Calculated properties

The (100) surface of Mn2GaSi (space group Pmn21) (5.8 Å film) was studied in PBE, where its work function equals 4.5 eV.
A neutral O interstitial in TiRuO4 (space group P-421m) (24-atom cell) was studied in rSCAN, where its density of states within about 0.4 eV of the Fermi level equals 0.462 states/eV per atom.
A sheet of MoO3-II (space group P21/m) (1 layer) was studied in LDA, where its calculated smallest direct gap equals 2.513 eV. As measured, MoO3 (orthorhombic alpha-MoO3, Pnma) has a smallest direct gap of 3.2 eV (nanostructure, diffuse reflectance spectroscopy).
Substitutional O on the C site (site 2 of 3) in Ta₃Hf₂C₅ (space group R3̄m) (6.67% O-doped) was studied in TPSS, where its density of states within about 0.4 eV of the Fermi level equals 0.250 states/eV per atom.
CeAgZnAs2 (space group P3m1) was studied in r²SCAN, where its largest spin moment on one atom equals 0.955 μB.
A two-dimensional crystal of InBiSnTe₄ (space group R3m) (1 layer thick) was studied in rev-vdW-DF2, where its cleavage energy equals 0.3 J/m2.
Within LDA, the (010) surface of BiSeI (space group Pnma) (8.4 Å film) is found to have an ionization energy of 6.1 eV. Measurements on BiSeI (Pnma) find an ionisation energy of 6.3 eV (approximate; BiOI contamination observed on sample surface).
SiGe (space group Pmma) was studied in PET-OMat-S (machine-learned potential), where its volume equals 22 Å³/atom.
Within HSE06, Sn₃TiNa₈O₁₂ (space group C2) is found to have a calculated band gap of 4.5 eV.
the zinc zirconate (112̄0) surface (space group R3c) (film thickness 7.9 Å) was studied in PBEsol, where its surface energy equals 1.2 J/m2.
Within PBEsol, a neutral P-on-Ga antisite defect in GaIn₃P₃As (space group R3m) (32-atom supercell) is found to have a mean outward shift of the defect site's first shell of neighbours of -0.044 Å and a largest shift of a host atom of 0.195 Å.
The (100) surface of MnP-type CrP (space group Pnma) (8.0 Å film) was studied in PBE (remark: doubtful), where its mean distance to the nearest neighbour equals 2.321 Å, its distance between the film's outermost nuclei equals 7.201 Å and its shortest distance between two atoms equals 2.300 Å.
Within LDA, substitutional I on the Se site (next to 3 Sn) in PtSnSe₄ (space group P3̄m1) (1/16 substitution) (remark: doubtful: it includes the strain energy of another functional's geometry) is found to have a substitution energy of -0.1 eV.
Within PET-MAD-S 1.6 (machine-learned potential), Mo substituting for Hf in HfTi2N3 (space group I4/mmm) (1 in 5) is found to have a substitution energy of 3.0 eV.
cubic BaSnO3 (space group Pm-3m) was studied in r²SCAN, where its calculated band gap equals 1.4 eV. In the lab, BaSnO3 (Pm-3m) shows a band gap of 3.1 eV (perovskite).
Within PBE, substitutional In on the Cd site in CdMgTe₂ (space group P4̄m2) (25% In-doped) is found to have a calculated widest gap near the Fermi level of 0.840 eV and a calculated gap between filled and empty levels of 0.000 eV.